Computed values

Task: estimate the r2SCAN0 result for ferrite (iron).
Answer: a 2.904 Å
Experimentally, Fe (Im-3m) has a = 2.87 Å (α).

Task: estimate the AM05 result for SrAuSi3 (I4mm).
Answer: a 4.398 Å and cell parameter along the c axis 9.790 Å
In the lab, SrAuSi3 (I4mm) shows a = 4.409, c = 9.947 Å.

Task: estimate the optB86b-vdW result for marokite (CaMn2O4).
Answer: a 3.167 Å, unit-cell parameter b 9.883 Å and cell parameter along the c axis 9.662 Å
In experiments on CaMn2O4 (Pbcm), a = 3.159, b = 9.996, c = 9.678 Å (300 K, diffraction, on the paper's own axes).

Q: What does PBE+D3 give for LaPO4 (lanthanum orthophosphate) (P2_1/c)?
A: The a is 6.510 Å, the unit-cell parameter b is 7.096 Å, the cell parameter along the c axis is 8.294 Å and the lattice angle β is 126.36 °.
When it is measured, a = 6.839, b = 7.075, c = 6.508 Å (monazite, P21/n setting, powder XRD, on the paper's own axes).

Q: What does B3LYP give for cubic Laves phase NdPt2?
A: The a is 7.873 Å.
In experiments on NdPt2 (Fd-3m), a = 7.694 Å (C15 Cu2Mg type).

Task: estimate the BLYP result for MnPS3 (manganese phosphorus trisulfide) (C2/m) (remark: it relaxed far from the starting structure).
Answer: a 6.207 Å, unit-cell parameter b 10.749 Å, cell parameter along the c axis 12.706 Å and lattice angle β 101.00 °
Experimentally, it has a = 6.078, b = 10.533, c = 6.789 Å (monoclinic layered, single crystal, single-crystal XRD, on the paper's own axes).

Q: What does B3LYP give for brownmillerite dicalcium ferrite?
A: The a is 5.503 Å, the unit-cell parameter b is 14.792 Å and the cell parameter along the c axis is 5.612 Å.
Experiment gives it a = 5.425, b = 14.784, c = 5.593 Å (300 K, diffraction, on the paper's own axes).

Task: estimate the GGA-PBE result for Na2B8O13 (disodium octaborate) (P2_1/c).
Answer: a 8.649 Å, unit-cell parameter b 18.090 Å, cell parameter along the c axis 6.639 Å and lattice angle β 93.95 °

Task: estimate the B3LYP result for NaOsO3 (Pnma).
Answer: a 5.415 Å, unit-cell parameter b 7.619 Å and cell parameter along the c axis 5.359 Å
In the lab, it shows a = 5.338, b = 5.383, c = 7.582 Å (orthorhombic perovskite, single crystal, Pbnm setting, single-crystal XRD, on the paper's own axes).

Q: What does GGA-PBEsol give for CrSi (P213)?
A: The a is 4.548 Å.
In experiments on it, a = 4.629 Å (cubic B20, X-ray diffraction).

Task: estimate the r2SCAN+rVV10 result for CsCuS6 (P-1).
Answer: a 7.083 Å, unit-cell parameter b 10.639 Å, cell parameter along the c axis 11.128 Å, α 74.41 °, lattice angle β 86.07 ° and γ 78.48 °

Task: estimate the r2SCAN-L result for B2 IrAl (Pm-3m).
Answer: a 3.004 Å
In experiments on it, a = 2.987 Å (B2, Ir-rich, nominal 49 at.% Al, powder metallurgy alloy, XRD).